Mg2SnZr (P4/mmm) | r2SCAN | atomic volume 21.2 Å3/atom
AlCu (P212121) | r2SCAN | atomic volume 13.3 Å3/atom [lab value: AlCu (C2/m): volume 14.03 Å³/atom (diffraction)]
Ba3GeIn (C2/m) | r2SCAN | atomic volume 40.2 Å3/atom
AgFHgS (Pmma) | r2SCAN | atomic volume 21.7 Å3/atom
As6BaSr2 (Cmmm) | r2SCAN+rVV10 | atomic volume 27.0 Å3/atom
C30H40N2O2S4 (P-1) | r2SCAN+rVV10 | atomic volume 8.9 Å3/atom
boric acid (H3BO3) (P32) | r2SCAN+rVV10 | atomic volume 8.7 Å3/atom [lab value: volume 9.79 Å³/atom (297 K, diffraction)]
triclinic magnesium pyroborate | r2SCAN | atomic volume 9.5 Å3/atom [lab value: volume 9.52 Å³/atom (296 K, diffraction)]
InS5Y7 (Cmcm) | r2SCAN | atomic volume 23.2 Å3/atom
NbNiTa (Fddd) | r2SCAN | atomic volume 15.5 Å3/atom
AmBBaCuO5 (P4bm) | r2SCAN | atomic volume 12.6 Å3/atom
Hg3TeS2F6 (P-3m1) | r2SCAN+rVV10 | atomic volume 20.2 Å3/atom
MnNi5Si (P4/mmm) | r2SCAN | atomic volume 11.6 Å3/atom
AuCuSb4 (P21/c) | r2SCAN | atomic volume 23.8 Å3/atom
BaGa2GeZn (Imm2) | r2SCAN | atomic volume 22.0 Å3/atom
AcCs3Te6U2 (C2/m) | r2SCAN+rVV10 | atomic volume 42.8 Å3/atom
fcc iron (Fm-3m) | r2SCAN | atomic volume 12.1 Å3/atom [lab value: volume 11.89 Å³/atom (diffraction)]
AgPd2Sb (Fm-3m) | r2SCAN | atomic volume 17.1 Å3/atom
HoS6Sb2Tl3 (C2/m) | r2SCAN+rVV10 | atomic volume 25.5 Å3/atom
Br6HoNa2Tl (R3) | r2SCAN+rVV10 | atomic volume 32.1 Å3/atom
Au2SbSn (R-3m) | r2SCAN | atomic volume 23.1 Å3/atom
MnO12Re2Sr4 (R-3m) | r2SCAN+U | atomic volume 12.8 Å3/atom
AsBa2Eu2OSb (I4mm) | r2SCAN+rVV10 | atomic volume 29.9 Å3/atom
CaCoO8P2 (C2/m) | r2SCAN+U | atomic volume 12.0 Å3/atom